r2SCAN-D4 predicts that Hf in siliceous MER zeolite containing 1 Ge has an E_b(H₂O) of 90.7 kJ mol⁻¹, a density of 2.06 g/cm³ and a pore limiting diameter of 2.8 Å. r2SCAN predicts that a (114)-oriented surface of Cu₄Dy₃Ge₄ (Immm, no. 71) has a γ_surf of 1.42 J/m2. VASP (PBEsol with hybrid band edges) gives Ge_(1−x)Si_x (x = 30%) doped with 10^20.35 cm⁻³ Ga and grown at 700 °C a log10 p (cm^-3) of 20.35 and an acceptor ionization energy E_A of 0.0186 eV. HSE06 gives h-GaTe a calculated direct band gap of 1.49 eV. As measured, GaTe (P63/mmc) has a smallest direct gap of 1.45 eV (film, optical transmission). r2SCAN gives PaIr3Be (Pm-3m) a formation energy of -0.59 eV/atom. HSE06 gives matlockite-type BiOBr a calculated bandgap energy of 3.08 eV. Measurements on it find a band gap of 2.7 eV (matlockite, approximate value). r2SCAN+U, at the ground state's structure predicts that Ba₄NaB₃N₆ (Im3̄m, no. 229) has a Eu²⁺ 5d level depth below the CBM (est.) of 0.22 eV. r2SCAN predicts that SrS₂ (C2/c, no. 15) has an energy relative to competing phases of 26 meV per atom.